| Crystal | Space group | Case | measured | Method | Result |
|---|---|---|---|---|---|
| hexagonal HfB₂ | - | at 12 GPa | HfB2 (P6/mmm) at ambient pressure: volume 9.90 Å³/atom (diffraction) | PET-OMAD-S (machine-learned potential) | volume 9.3 Å3/atom |
| SrHfO₃ | Imma | - | SrHfO3 (Pnma): band gap 6.1 eV (film, spectroscopic ellipsometry) | HSE06@PBE | calculated Eg^dir 5.953 eV |
| cryolite-type Na3YF6 | P21/c | - | - | r²SCAN | average electron effective mass 0.59 m₀ |
| CoNiGeSi | Pmc2₁ | -2.25% (100) biaxial strain | - | r²SCAN | volume 12.2 Å3/atom |